Computed values

- hexagonal ordered Si₀.₅Ge₀.₅ (P6₃mc, no. 186), -4.5% biaxial strain in the (0001) plane, other dimensions held: PET-OMat-S (machine-learned potential) (remark: without LO-TO splitting) highest zone-center phonon 525 cm⁻¹; vs lab value: Si0.5Ge0.5 (diamond-type random alloy, Fd-3m): highest zone-centre phonon = 490 cm⁻¹ (film, 300 K, Raman scattering)
- alpha-quartz germanium oxide: rigid-ion Morse (force field) volume 16.6 Å³ per atom; vs lab value: volume = 13.53 Å³/atom (diffraction)
- tetragonal ZrHfSr₂O₆ (P4/mbm, no. 127), +2.4% biaxial strain in the (001) plane, other dimensions held: DFT-PBE mean distance to the nearest neighbour 2.226 Å, shortest distance from Hf to its first shell of neighbours 2.080 Å, longest distance from Hf to its first shell of neighbours 2.130 Å
- orthorhombic CrScH₂ (Pmmm, no. 47), +2% uniaxial strain along [001]: MACE-MPA-0 (machine-learned potential) lowest optical phonon at the zone centre (negative if imaginary) 142.5 cm⁻¹